Simulation summary

Task: estimate the r²SCAN+rVV10 result for Ge₆SbSc₂Te₁₂Y in C2/m, #12 (anion: Te).
Answer: hydrolysis energy (forming H₂Te) -0.72 eV per H₂O

Q: What does DFT (r2SCAN) give for HgNi₂Ti in Pmma, #51?
A: The ρ is 10.76 g cm⁻³, the energy relative to the most stable decomposition products is 178 meV/atom, the cohesive energy Ec is 3.77 eV atom⁻¹ and the electronic density of states at the Fermi level N(EF) is 0.36 per eV per atom.

Task: estimate the DFT (PBEsol) result for RbLi11TaSb3S16 in P-1.
Answer: net spin moment 0.00 μB per atom

Q: What does r²SCAN+rVV10 give for CdO₆Sb₂ in P321, #150?
A: The incompressibility is 162 GPa.

Task: estimate the hybrid DFT (HSE06) result for Hf₉N₃₂Y₂₀ in R32, #155.
Answer: calculated min. direct gap 1.70 eV, ρ 7.38 g cm⁻³ and energy relative to the most stable decomposition products 60 meV/atom

Task: estimate the a fit to the RPA's screening (on r²SCAN's bands) result for As₂Ba₂Cd in Cmc2₁, #36.
Answer: inverse range of the dielectric screening 1.16 Å⁻¹

Task: estimate the DFT (r2SCAN) result for α-boron trioxide in P3₁21, #152.
Answer: self-trapping energy for holes 0.83 eV and depth of the in-gap state of the self-trapped hole 2.25 eV

Q: What does r²SCAN+U give for Bi₇Ni₄O₂₄P in Pmm2, #25?
A: The net spin moment is 0.00 μB per atom.

Q: What does r²SCAN+U give for CaLaNiO₆Ta in P2₁, #4?
A: The largest atomic magnetic moment is 1.70 μB, the magnetisation μ0M is 0.00 T and the energy of the lowest non-ferromagnetic order relative to the ferromagnetic state is -6 meV per magnetic atom.

Task: estimate the r²SCAN, from the Fermi surface result for Ge₅La₃ in P6̄2c, #190.
Answer: ⟨ωp⟩ 2.49 eV

Task: estimate the r²SCAN+rVV10 result for Ge₂HfSbTeTi in P4/nmm, #129.
Answer: net spin moment 0.00 μB per atom

Task: estimate the r²SCAN+rVV10 result for AsPScZr in P4/nmm, #129.
Answer: atomic volume 19.2 Å³/atom

Task: estimate the DFT (r2SCAN) result for Bi₄Hf₄LiRe₁₆Ta₁₄ in Cm, #8.
Answer: net spin moment 0.00 μB per atom

Q: What does r²SCAN+rVV10 give for Br₅CsSn₂ in I4/mcm, #140?
A: The incompressibility is 14 GPa.

Task: estimate the DFT (r2SCAN) result for Ta4Co3Au2 in I4/mcm.
Answer: E_form -0.06 eV atom⁻¹

Q: What does DFT (r2SCAN) give for interstitial H in Zr3Ti4Al13 in P4/mmm?
A: The Eb of one added H atom is 0.95 eV, the ΔV on adding one H atom is -0.9 Å³ and the H-induced change in net cell magnetic moment (one atom added) is -2.17 μB.

Task: estimate the DFT (r2SCAN) result for the (011̄5) HfO₃Zn surface in R3̄c, #167.
Answer: surface energy γ 1.41 J m-2

Q: What does hybrid DFT (HSE06) give for Ga₄Ge₃N₁₀Zn₃ in P2₁, #4?
A: The calculated E_gap is 3.04 eV.

Q: What does hybrid DFT (HSE06) give for cubic thallic oxide (spin polarization neglected)?
A: The atomic volume is 14.7 Å³/atom.
Experiment gives Tl2O3 (Ia-3) a volume of 14.62 Å³/atom (diffraction).

Q: What does DFT (r2SCAN) give for Fe2P-type GePt₂ (spin polarization neglected)?
A: The ρ is 16.54 g cm⁻³ and the electronic density of states at the Fermi level N(EF) is 0.191 per eV per atom.

Task: estimate the DFT (r2SCAN) result for O₂₅Ti₄W₆ in Cmcm, #63.
Answer: largest atomic magnetic moment 0.37 μB, magnetisation μ0M 0.00 T and energy of the lowest non-ferromagnetic order relative to the ferromagnetic state -8 meV per magnetic atom

Q: What does DFT (r2SCAN) give for Ni₃YZn₉ in C2/m, #12?
A: The ρ is 7.77 g cm⁻³, the cohesive energy Ec is 2.70 eV atom⁻¹ and the electronic density of states at the Fermi level N(EF) is 0.43 per eV per atom.

Task: estimate the DFT (PBEsol) result for C₆TeTi₇ in P6₃/mmc, #194.
Answer: shear modulus of elasticity 147 GPa and Young's modulus E 360 GPa

Task: estimate the DFT (r2SCAN) result for AsBa₆Mo₅O₂₄ in P1̄, #2.
Answer: incompressibility 60 GPa

Task: estimate the DFT (r2SCAN) result for BiNaO₅Si in Pnma, #62.
Answer: incompressibility 101 GPa

Task: estimate the DFT (r2SCAN) result for KAgPaAsSe2 in Cmcm.
Answer: calculated E_gap 0.77 eV

Task: estimate the DFT (r2SCAN) result for Ni₃Ti in P6₃/mmc, #194.
Answer: shear modulus of elasticity 106 GPa and Young's modulus E 274 GPa

Q: What does DFT (r2SCAN) give for Ag₃BiF₆ in P2₁/c, #14?
A: The ion-clamped dielectric constant (r²SCAN) is 3.40.

Task: estimate the DFT (r2SCAN) result for CoNi₃Pt₂ in Pm, #6.
Answer: atomic volume 12.5 Å³/atom

Task: estimate the RPBE result for the (100) CSc₂Se surface in Fd3̄m, #227.
Answer: nitrogen adsorption energy calculated with the RPBE functional -0.74 eV

Q: What does DFT (r2SCAN) give for the (100) CoSbSc surface in F4̄3m, #216?
A: The E_vac − EF is 3.59 eV.

Task: estimate the r²SCAN+rVV10 result for BiIn₁₅MnSb₃₂Sn₈Zn₇ in P1, #1.
Answer: ρ 5.69 g cm⁻³, energy relative to the most stable decomposition products 30 meV/atom, cohesive energy Ec 2.84 eV atom⁻¹ and electronic density of states at the Fermi level N(EF) 0.02 per eV per atom